How well do first-principles methods describe RbAgHfTe3 (P21/m)?

Volume. Calculations give 32.98 Å³/atom with r²SCAN, 32.88 Å³/atom with PET-MAD-S 1.6 (machine-learned potential), 33.64 Å³/atom with PET-OMat-S (machine-learned potential), 32.93 Å³/atom with r2SCANh, 33.16 Å³/atom with HSE06, 30.59 Å³/atom with MACE-MPA-0+D3(BJ) (machine-learned potential), 31.77 Å³/atom with r2SCAN+rVV10, 31.2 Å³/atom with GGA-PBEsol and 33.56 Å³/atom with GGA-PBE. Experiment gives 31.51 Å³/atom (diffraction).